Formula, Space group, Functional, Result, lab value
AsB2Pd8, No. 12, r2SCAN meta-GGA, distance between the nearest palladium and boron atoms 2.01 Å; distance between the nearest palladium and arsenic atoms 2.54 Å, -
Br6CrCuTl2, No. 225, HSE06 hybrid DFT, calculated minimum direct band gap 2.03 eV; calculated E_gap with SO coupling 1.53 eV, -
Rh4Sn5, Fmmm, r2SCAN meta-GGA, Rh 4d orbital occupancy per atom 8.4; centre of gravity of the occupied Rh 4d states with respect to the Fermi energy -2.61 eV; Sn 5s orbital occupancy per atom 1.4; centre of gravity of the occupied Sn 5s states with respect to the Fermi energy -7.53 eV; Sn 5p orbital occupancy per atom 2.4; centre of gravity of the occupied Sn 5p states with respect to the Fermi energy -3.57 eV, -
AsIn, No. 136, HSE06 hybrid DFT, calculated minimum direct band gap 0.55 eV; calculated E_gap with SO coupling 0.43 eV; calculated direct band gap with SOC 0.43 eV, "AsIn (F-43m): band gap = 0.35 eV (bulk); AsIn (zinc blende, F-43m): band gap = 0.42 eV"
HKO8P2Zn2, No. 2, r2SCAN meta-GGA, "P 3p orbital occupancy per atom 1.1; phosphorus 3p band centre (filled states only, valence band top at zero) -5.02 eV; O 2p orbital occupancy per atom 5.2; oxygen 2p band centre (filled states only, valence band top at zero) -2.87 eV", -
Rb2Se4SnZn, No. 121, r2SCAN+rVV10, electron band mass 0.62 m0, -
Tl2U3O8(IO3)4, P-1, r2SCAN meta-GGA, electron DOS effective mass 23 m0; effective conduction band density of states (300 K) 2.8e+21 per cm³; energy separation to the next conduction band 0.00 eV; hole eff. mass 7.2 m0; effective hole mass for density of states calculations 7.3 m0; N_v at room temperature 5e+20 per cm³, -
B2Cr2Fe, No. 127, r2SCAN meta-GGA, NN B–B separation 1.78 Å; distance between the nearest chromium and boron atoms 2.18 Å; distance between the nearest iron and boron atoms 2.21 Å, -
FeIr4TiZn2, No. 123, r2SCAN meta-GGA, distance between the nearest iron and iridium atoms 2.60 Å; distance between the nearest iridium and zinc atoms 2.60 Å; distance between the nearest titanium and iridium atoms 2.63 Å, -
Tl3DySc2S6, C2/m, r2SCAN meta-GGA, "out-of-plane hole effective mass (⊥ ab) 0.18 m0; a-axis hole mass m_h,a 0.73 m0; effective hole mass parallel to b 0.73 m0", -
LaAu2In2, I4/mmm, r2SCAN meta-GGA, NN Au–Au separation 2.70 Å; distance between the nearest gold and indium atoms 2.82 Å; distance between the nearest lanthanum and gold atoms 3.39 Å, -
Co2Hf3Zr4, No. 12, r2SCAN meta-GGA, L* value 79; a* value -1; CIELAB b* 3; CIELAB chroma C* 4, -